## Ge2SeTe [Cm]
r2SCAN results
computed band gap: 0.62 eV

## PdAuBi8 [C222], -3% biaxial strain in the (100) plane
r2SCAN results
density of states within about 0.2 eV of the Fermi level: 0.563 states/eV per atom
energy relative to the unstrained cell: 14.13 meV/atom
mean in-plane stress, positive in tension: -2.513 GPa

## ordered GeHf0.5Zr0.5O3 [R3m], at 6 GPa
rev-vdW-DF2 results
electron effective mass: 0.67 m_e

## B2 NiAl [Pm-3m]
PBE results
density: 5.879 g/cm³
mean distance to the nearest neighbour: 2.505 Å
lattice constant a: 2.893 Å
mean distance from the Al site to its 8 nearest neighbours: 2.505 Å
experimental value: density 5.86 g/cm³, a = 2.881 Å (B2)

## Cu2NiSn [Amm2]
PBEsol results
density of states within about 0.2 eV of the Fermi level: 0.444 states/eV per atom

## karrooite (MgTi2O5) [Cmcm]
SevenNet-l3i5 (machine-learned potential) results
volume: 11.7 Å³/atom
experimental value: volume 11.37 Å³/atom (diffraction)

## Na2NiO2 [Immm]
PBE results
density: 3.581 g/cm³
mean distance to the nearest neighbour: 2.079 Å
lattice constant a: 2.875 Å
lattice constant b: 4.611 Å
lattice constant c: 9.561 Å
shortest distance from Ni to another atom: 1.904 Å

## WMoCo6 [P-6m2]
PET-OMat-S (machine-learned potential) results
elastic constant C44: 115.6 GPa

## SrCa6Si [P4/mmm]
SevenNet-0 (machine-learned potential) results
shear modulus (Hill average): 6.65 GPa
Young's modulus (Hill average): 17.61 GPa
elastic constant C11: 20.60 GPa
elastic constant C12: 13.80 GPa
elastic constant C13: 13.37 GPa
elastic constant C33: 30.16 GPa

## bcc Ti
PBEsol results
density: 4.833 g/cm³
mean distance to the nearest neighbour: 2.775 Å
lattice constant a: 3.204 Å
mean distance from the Ti site to its 8 nearest neighbours: 2.775 Å
experimental value: density 4.35 g/cm³ (β, high-temperature phase, first solid formed on freezing), a = 3.31 Å (β, bcc)

## Cs2S3 [Cmc21]
PBEsol results
volume: 33.1 Å³/atom
experimental value: volume 34.21 Å³/atom (diffraction)

## Gd2EuO3 [Imm2], +4.5% uniaxial strain along [100]
PBE results
longest distance from Gd to its first shell of neighbours: 2.346 Å
mean transverse strain: -1.352 %

## ordered NiGe0.25Si0.75 [R3], +1.2% biaxial strain in the (0001) plane
PBEsol results
density of states within about 0.2 eV of the Fermi level: 0.356 states/eV per atom
energy relative to the unstrained cell: 2.548 meV/atom
mean in-plane stress, positive in tension: 2.945 GPa

## Ba2ZnN2 [I4/mmm], -3% biaxial strain in the (100) plane, other dimensions held
PBEsol+D3 results
remark: doubtful: the gap is so narrow that the bands may be crossed or inverted
computed smallest direct gap: 0.151 eV

## half-Heusler YPtBi
PBEsol results
volume: 24.5 Å³/atom

## LiGaBr4 [Cmmm], on the lattice of LiAlBr4
r2SCAN results
remark: doubtful
electron effective mass: 0.46 m_e

## ordered GaP0.75As0.25 [Cm], -3% uniaxial strain along [010]
PBE results
longest distance from P to its first shell of neighbours: 2.403 Å
mean transverse strain: 0.635 %

## ordered Ba0.5Ca0.5TiO3 [P4mm], on the lattice of BaSrTi2O6
WC results
hole mass (harmonic mean over directions): 1.536 m_e

## ordered Ga0.5Al0.5P0.5Sb0.5 [Pmm2]
SevenNet-0 (machine-learned potential) results
elastic Debye temperature: 261.0 K

## ordered Mg0.5Zn0.5Se [P3m1]
PBE results
elastic constant C13: 31.02 GPa
elastic constant C33: 91.29 GPa
elastic constant C44: 16.55 GPa

## Sr2TiIrO6 [P4/mbm]
MACE-MPA-0 (machine-learned potential) results
bulk modulus: 162 GPa

## ordered Ge0.5Si1.5C3 [Cm], +2% biaxial strain in the (001) plane, other dimensions held
rSCAN results
density of states within about 0.2 eV of the Fermi level: 0.150 states/eV per atom

## LaNbCoAu [Amm2], on the lattice of LaZrCoAu
PW91 results
density of states within about 0.2 eV of the Fermi level: 1.133 states/eV per atom
mean Fermi velocity: 2.383 10⁵ m/s

## ordered Ge0.25Si0.75O2 [C2/m]
r2SCAN results
electron effective mass: 0.45 m_e

## SiO2 [I41/amd], -2.4% uniaxial strain along [100]
SevenNet-0+D3(BJ) (machine-learned potential) results
lowest optical phonon at the zone centre (negative if imaginary): 302.0 cm⁻¹

## Nb4AsP3 [Cc], Cc order with 38% unlike pairs
PBE results
remark: doubtful: it includes the strain energy of another functional's geometry
formation energy: -0.95 eV/atom

## BiP6 [C2/m], +1.5% uniaxial strain along [001], other dimensions held
PBEsol results
density of states within about 0.2 eV of the Fermi level: 0.404 states/eV per atom
energy relative to the unstrained cell: 0.701 meV/atom
uniaxial stress, positive in tension: 0.894 GPa

## La2TiFeO6 [P4/mmm]
r2SCAN results
magnetic moment: 0.39 μB/atom

## AuNbCSn [P3m1], at 0.5 GPa
r2SCAN+rVV10 results
mean Fermi velocity: 3.291 10⁵ m/s

## AlTaTe4 [P-6m2]
PBE+D3(BJ) results
density of states within about 0.4 eV of the Fermi level: 0.645 states/eV per atom

## ScMoGa2 [Pmm2]
PBEsol results
longest distance from Ga to its first shell of neighbours: 3.178 Å

## Al4Se3S [P3m1]
PBE+D3(BJ) results
density: 3.295 g/cm³
mean distance to the nearest neighbour: 2.420 Å
lattice constant a: 3.688 Å
lattice constant c: 16.13 Å
mean distance from the Al site to its 4 nearest neighbours: 2.456 Å